Q: What does PET-OMAD-S (machine-learned potential) give for GeSi (P3m1) (ε_[1-100] = -0.5%, uniaxial)?
A: The cell volume per atom is 21 Å³/atom.

Q: What does DFT (r2SCAN) give for ZrTiSi2O8 (P3)?
A: The cell volume per atom is 19 Å³/atom.

Q: What does SevenNet-0 (machine-learned potential) give for Hg$_2$Pb$_2$SeTe$_3$ (Pm)?
A: The cell volume per atom is 35 Å³/atom.

Task: estimate the DFT (r2SCAN) result for GaTa (P63/mmc).
Answer: cell volume per atom 22 Å³/atom

Q: What does DFT (LDA) give for CoPt$_2$RuSi$_8$ (P2/m)?
A: The cell volume per atom is 14 Å³/atom.

Q: What does PBE+U give for LiMnO$_4$Sb (P4$_3$22)?
A: The cell volume per atom is 12 Å³/atom.

Q: What does DFT (PBEsol) give for CoS2 (Pa-3)?
A: The cell volume per atom is 13 Å³/atom.
Experiment gives it a volume of 14.16 Å³/atom (295 K, diffraction).

Q: What does SCAN give for CsCl-type BrCs (under 4 GPa pressure)?
A: The cell volume per atom is 34 Å³/atom.

Task: estimate the DFT (PBEsol) result for Sr2TiPbO6 (P4/mmm).
Answer: cell volume per atom 13 Å³/atom

Task: estimate the DFT (LDA) result for PW (P-6m2).
Answer: cell volume per atom 14 Å³/atom
When PW (Pnma) is measured, the volume is 14.39 Å³/atom (diffraction).

Task: estimate the GFN1-xTB (tight binding) result for Ge$_3$Si$_2$Sn (Imm2) (ε_[001] = -1%, uniaxial).
Answer: cell volume per atom 24 Å³/atom

Task: estimate the DFT (PBEsol) result for Al$_2$Ni (P-3m1).
Answer: cell volume per atom 14 Å³/atom

Task: estimate the SevenNet-0 (machine-learned potential) result for Mo$_7$N$_8$V (P3m1).
Answer: cell volume per atom 10 Å³/atom

Q: What does MACE-MPA-0 (machine-learned potential) give for Hf$_5$N$_6$Nb (C2/m)?
A: The cell volume per atom is 12 Å³/atom.

Q: What does PET-MAD-S 1.6 (machine-learned potential) give for BInK$_2$O$_4$ (F-43m)?
A: The cell volume per atom is 16 Å³/atom.

Task: estimate the optB88-vdW result for PtS$_4$Ta (P2/m) (under 6 GPa pressure).
Answer: cell volume per atom 18 Å³/atom